According to r²SCAN, an ultrathin sheet of ZrSe2 has a mean nearest-neighbour distance of 2.698 Å, a separation of the outermost nuclei along the surface normal of 3.121 Å, a cell length a of 3.812 Å and a ⟨d_NN⟩ (Se site, 3-fold coordination) of 2.698 Å.
At the r²SCAN level, AgC2N3 (Pnma) shows a direction-averaged hole mass m_h (harmonic mean) of 1.226 mₑ.
At the HSE level, AuMgP (P63/mmc) shows a density of states within about 0.2 eV of the Fermi energy of 0.070 states/eV per atom.
According to HSE, IrBaO2 (Cmcm) has a density of states within about 0.2 eV of the Fermi energy of 0.354 states/eV per atom.
According to r2SCAN+D3(BJ), Bi3SbSeTe5 (R3m) (P = 1 GPa) has a volume per atom of 32.3 Å^3/atom.
According to GGA-PBEsol, AlGaPAs (Pmm2) (remark: without LO-TO splitting) has a highest optical phonon frequency at Γ of 422 1/cm.
According to MACE-MPA-0 (machine-learned potential), NiCo2Fe3Mn6 (Cc) has a bulk elastic modulus of 179 GPa.
According to SevenNet-0 (machine-learned potential), KTlBr2 (R-3m) (on the lattice of KTlI2) has a c44 of 1.79 GPa, a ν_H of 0.309, a longitudinal wave velocity of the polycrystalline aggregate of 1.385 km s⁻¹, a S-wave velocity of the polycrystalline material of 0.728 km s⁻¹ and an elastic-constant Debye temperature T_D of 67.50 K.
According to HSE, GaTaO4 (Cmmm) has a computed minimum direct band gap of 3.697 eV, an arithmetic mean of the Voigt and Reuss shear moduli of 110.9 GPa, a Young's modulus E in the Hill approximation of 284.0 GPa, a ν_H of 0.280, a longitudinal wave velocity of the polycrystalline aggregate of 6.736 km s⁻¹ and a S-wave velocity of the polycrystalline material of 3.724 km s⁻¹.
According to r²SCAN, C8H10N2 (P21/c) has a direction-averaged hole mass m_h (harmonic mean) of 1.645 mₑ.
According to GGA-PBEsol, Ce2S2Te (I4/mmm) has a density of states within about 0.2 eV of the Fermi energy of 3.263 states/eV per atom, a spin polarization near the Fermi level of 99.21 % and a max. atomic spin moment m_s of 0.917 Bohr magnetons.
According to MACE-MPA-0 (machine-learned potential), Ti2MoPt (P4/mmm) (remark: without LO-TO splitting) has a highest optical phonon frequency at Γ of 273 1/cm.
According to rigid-ion Morse (force field), Sc2Ba2O5 (P4/mmm) has a volume per atom of 15.9 Å^3/atom.
At the HSE06+D3(BJ) level, ReW2S3Se3 (Cm) shows a density of states within about 0.2 eV of the Fermi energy of 0.313 states/eV per atom.
According to DFT-LDA, InZnRbCl6 (P312) (remark: doubtful: it includes the strain energy of another functional's geometry) has a formation energy per atom of -1.50 eV/atom.
Measurements on unstrained Bi2O3 (P-421c) find a volume of 16.88 Å³/atom (diffraction). According to r²SCAN, tetragonal β-Bi2O3 (+1% axial strain in the [110] direction) has a volume per atom of 17.5 Å^3/atom.